DFT results

trigonal CoNiPt4 [P3m1] / r2SCAN (remark: the magnetic order is undecided) / maximum atomic magnetic moment μ_max: 2.18 μ_B / magnetization: 0.00 T / abs(P(E_F)): 0.00 % / energy change from FM to the most stable non-FM ordering: -1 meV per magnetic atom
monoclinic Al8O14Sn [C2/m] / HSE06 / calculated electronic band gap: 4.22 eV
triclinic Al3As5CdPb [P1], (101) facet / r2SCAN (remark: may be polar) / surface energy σ: 0.78 J/m2
rhombohedral Bi7Li6Te14 [R-3], (2-1-13) facet / r²SCAN+rVV10 / surface energy σ: 0.41 J/m2
Ti3TaSiB7 [Cmcm] / r2SCAN / G-modulus: 244 GPa / Young's modulus E: 556 GPa
rhombohedral Hf2N5ScSrY [R3m] / r2SCAN / density: 8.18 g cm⁻³ / formation energy with respect to competing phases: 49 meV atom⁻¹ / E_coh per atom: 6.50 eV/atom / N(E_F): 0.14 per eV per atom
tetragonal CrO4Pb [I4_1/amd], P at the Cr position / r²SCAN, against HSE06's band edges / dopant acceptor ionisation energy from the valence-band edge: 0.89 eV / depth of the deepest CTL from the closest band edge: 0.89 eV
alpha-OSn / r2SCAN / density: 6.25 g cm⁻³ / formation energy with respect to competing phases: 41 meV atom⁻¹ / E_coh per atom: 4.41 eV/atom [lab value: density = 6.446 g/cm³ (tetragonal), cohesive energy = 837.1 kJ/mol (atomisation enthalpy at 298 K)]
tetragonal Ac2LaN6V2 [P4/nmm] / r2SCAN / G-modulus: 80 GPa / Young's modulus E: 204 GPa
Sc2Mo3O12 [Pbcn] / r²SCAN+U / atomic volume: 18.2 Å³/atom
orthorhombic BiPt [Pmma], (102) facet / optB86b-vdW (remark: perhaps lowered by a distortion) / surface energy σ: 0.74 J/m2
skutterudite IrSb3 / r²SCAN+rVV10 / formation energy per atom: -0.39 eV/atom [lab value: formation enthalpy = -182 kJ/mol (powder, high-temperature direct synthesis calorimetry)]